Simulation summary

When zinc-blende gallium nitride (biaxially strained by +1% in the (110) plane) is calculated with rev-vdW-DF2, the electron effective mass m* is 0.12 m_e. As measured, unstrained GaN (zincblende, F-43m) has an electron mass of 0.15 m_e.

When cubic BTO (Pm-3m, no. 221) (biaxially strained by -1.2% in the (001) plane) is calculated with GGA-PBEsol, the total energy per atom referenced to zero strain is 4.391 meV per atom and the average of the two in-plane principal stresses (tension taken as positive) is -4.524 GPa.

When In2CdSe2Te2 (Ama2, no. 40) is calculated with r²SCAN (remark: doubtful: it includes the strain energy of another functional's geometry), the energy per atom referenced to the C2 atomic arrangement is 17.70 meV per atom.

We ran GGA-PBE on Na2MgC2O6 (R-3) (at 2.5 GPa) and found that its a-axis lattice constant is 4.951 Å, its cell length c is 16.28 Å, its density is 2.743 g/cm3, its avg. NN distance r_NN is 1.555 Å, its min. Na–1NN distance is 2.322 Å and its longest Na bond length in the first coordination shell is 2.322 Å. Experiment gives Na2MgC2O6 (R-3) at ambient pressure a = 4.96, c = 16.53 Å. Experiment gives Na2MgC2O6 (eitelite, R-3) at ambient pressure a density of 2.74 g/cm³.

When Zn2Mg2S3Se (P3m1, no. 156) is calculated with LAK (remark: doubtful: the cell isn't fully relaxed), the harmonic average of the effective mass of holes over crystal directions is 0.508 m_e.

When a sheet of Mo3WS8 (+1.6% biaxial strain in its plane) is calculated with GGA-PBEsol, the theoretical energy gap is 1.3 eV.

When Zn5MgO6 (R3, no. 146) is calculated with MACE-MPA-0 (machine-learned potential), the mean atomic volume is 12 Å³/atom.

When tungsten (W) is calculated with r²SCAN, the mean atomic volume is 16 Å³/atom. Experimentally, it has a volume of 15.85 Å³/atom (diffraction).

When TiZr2Pb3O9 (Amm2, no. 38) (-4.5% equibiaxial strain in (100), other strain components zero) is calculated with r²SCAN, the electron effective mass m* is 1.27 m_e.

We ran GGA-PBEsol on Nb2TaC3 (R32, no. 155) (uniaxial ε_[0001] = +3%, ε_⊥ = 0) and found that its avg. NN distance r_NN is 2.280 Å, its min. Nb–1NN distance is 2.280 Å and its longest Nb bond length in the first coordination shell is 2.292 Å.

When CuAgTi2 (P4mm, no. 99) is calculated with EAM (force field) (remark: doubtful: it relaxed to a cell whose proportions differ from the given one's by over 8%), the elastic tensor component C44 is 68.54 GPa, the VRH Poisson's ratio is 0.366, the isotropic aggregate V_P is 4.469 km s⁻¹, the transverse acoustic velocity v_T in polycrystalline form is 2.052 km s⁻¹ and the θ_D from the mean sound velocity is 270.9 K.

When ZrPtS4 (C2/m) (-0.8% uniaxial strain along [001]) is calculated with optB88-vdW (remark: doubtful), the harmonic average of the effective mass of holes over crystal directions is 0.892 m_e.